* ScCuOSe (space group P4/nmm), lattice fixed to that of ScCuOS: DD-RSH-CAM computed E_gap 2.76 eV
* CsP₃ (space group I4/mcm): M06-SX computed E_gap 2.15 eV
* ZnAl₂Se₃Te (space group P1): r2SCAN computed E_gap 2.38 eV
* Au₃Cu (space group I4/mmm), +1.2% biaxial strain parallel to (100): LDA computed E_gap 0.00 eV [lab value: unstrained Au3Cu (ordered L1_2, Pm-3m): band gap 0 eV (metallic, no gap)]
* BaAu₂GeSe₄ (space group I222), lattice fixed to that of BaAu₂SiSe₄: HSE06 computed E_gap 1.23 eV
* K₂TaSBr₅ (space group I4mm): HSE06 computed E_gap 2.69 eV
* VSn₃S₅Se₃ (space group Pm): vdW-DF-cx computed E_gap 0.00 eV
* TiVAl₂ (space group I4/mmm): HISS computed E_gap 0.00 eV
* Sc2CS (space group R3m): HSE06 computed E_gap 0.93 eV
* Ti2SSeTe2 (space group P3m1), -3.6% biaxial strain in the (0001) plane, other dimensions held: HSE06 computed E_gap 0.00 eV
* CuGaSeTe (space group Cc): evGW0@PBEsol computed E_gap 0.92 eV [lab value: CuGaSeTe (I-42d): band gap 1.4 eV (film, optical transmittance and reflectance)]
* Bi₂ScO₄F (space group C2/m): PBE0 computed E_gap 4.28 eV
* hexagonal WC, under uniaxial strain of +2.4% in the [0001] direction: HSE06 computed E_gap 0.00 eV [lab value: unstrained WC (P-6m2): band gap 0 eV (a metal, no gap)]
* InGa₃P₂Sb₂ (space group P3m1), +3% biaxial strain parallel to (0001), zero out-of-plane strain: r2SCAN+SOC computed E_gap 0.00 eV
* SnPbGe₂Te₆ (space group P312), +1% biaxial strain parallel to (0001): mBEEF computed E_gap 0.00 eV
* ScSbO₄ (space group Cmmm), under uniaxial strain of -0.8% in the [010] direction: LMBJ computed E_gap 3.42 eV
* TaW₃ (space group P2/m): HSE06 computed E_gap 0.00 eV
* Al₄CO₄ (space group Cmc2₁), under uniaxial strain of -2% in the [010] direction: DD-RSH-CAM computed E_gap 6.64 eV
* LaPt2Al2 (space group P4/mmm): HISS computed E_gap 0.00 eV
* Al₄Pb (space group I4/m): LDA computed E_gap 0.00 eV
* Pd₂AuZn (space group Cmmm): HSE06 computed E_gap 0.00 eV
* NaClF₆ (space group R3̄): LDA computed E_gap 2.92 eV
* GeO (space group P4/nmm): HISS computed E_gap 3.18 eV
* LaTiTaO6 (space group P-31c), +1% biaxial strain in the (0001) plane: optB88-vdW computed E_gap 3.49 eV